Calculated properties

Compound; Space group; Case; measured; Method; Result
Sc₃TiPd₄ intermetallic; I4/mmm; (001)-plane biaxial strain: -1%; -; r2SCAN; out-of-plane strain ε⊥ for the (001) orientation 1.310 %
β-stannous sulfide; -; -; SnS (Pnma): density = 5.08 g/cm³ (288 to 298 K); r2SCAN+rVV10; "density 5.247 g/cm^3; mean nearest-neighbor separation 2.574 Å; length of lattice vector a 4.062 Å; length of lattice vector b 11.56 Å; unit-cell parameter c 4.063 Å; average nearest-neighbor distance at the 5-coordinate Sn site 2.827 Å"
In₃Se₃S; R3̄m; -; -; SevenNet-0 (machine-learned potential); bulk modulus K 49 GPa
Cs2H2Te; C2/c; +1% biaxial strain in the (010) plane; -; MS-PBEl; "ΔE vs. the undeformed cell 0.351 meV/atom; average of the two in-plane principal stresses (tension taken as positive) 0.069 GPa"
Cu₇Ge (copper germanide); Fm3̄m; -; -; rSCAN; average volume per atom 11.9 Å^3/atom
TaNbRe4Mo2; P-4m2; -; -; AM05; density of states N(E) averaged over approximately EF ± 0.2 eV 0.823 states/eV per atom
ordered Sn₀.₅Ge₂Si₀.₅N₄; Pm; shear strain of +5.4% between the [100] and [010] directions; -; PBEsol; conduction-band effective mass 0.26 m₀
C₂₀H₁₈; C2; (001)-plane biaxial strain: +1.2%; C20H18 (C2): a = 12.057, b = 4.742, c = 13.08 Å (single crystal, 130 K, single-crystal X-ray diffraction, on the paper's own axes); HSE06+D3; "length of lattice vector a 12.10 Å; length of lattice vector b 4.622 Å; unit-cell parameter c 13.18 Å; density 1.252 g/cm^3; mean nearest-neighbor separation 1.116 Å; shortest C–X distance (X in the first shell) 1.083 Å"
OsGaO₄ (osmium gallium oxide); P2₁/c; -; -; MACE-MPA-0 (machine-learned potential); average volume per atom 10.8 Å^3/atom
MgBe₃SeTe₃; R3m; -; -; PBEsol; calculated band-gap energy 1.98 eV
ScNiC₂ (scandium nickel carbide); P4/nmm; -; -; WC; density of states N(E) averaged over approximately EF ± 0.2 eV 0.426 states/eV per atom
InS; I4/mmm; -; InS (orthorhombic, Pnnm): density = 5.2 g/cm³ (298 K); HSE06; "length of lattice vector a 3.983 Å; unit-cell parameter c 11.21 Å; density 5.487 g/cm^3; mean nearest-neighbor separation 2.506 Å; shortest S–X distance (X in the first shell) 2.506 Å; d_max from S to its first coordination shell 2.833 Å"
C₂H₅N₃O₃; Cc; -; -; rVV10; formation energy from the elements -0.45 eV/atom
Al₄N₂AsSb; P3m1; under 10 GPa pressure; -; r2SCAN; density of states N(E) averaged over approximately EF ± 0.2 eV 0.239 states/eV per atom
ScInS₂ (scandium indium sulfide); P6₃/mmc; (101̄0)-plane biaxial strain: +0.5%; -; r2SCAN; "hole eff. mass (directional harmonic avg.) 0.303 m₀; ΔE vs. the undeformed cell 0.392 meV/atom; average of the two in-plane principal stresses (tension taken as positive) 0.554 GPa"
Pb3Hg2S4Te; Imm2; -; -; PET-OMat-S (machine-learned potential); formation energy from the elements -0.24 eV/atom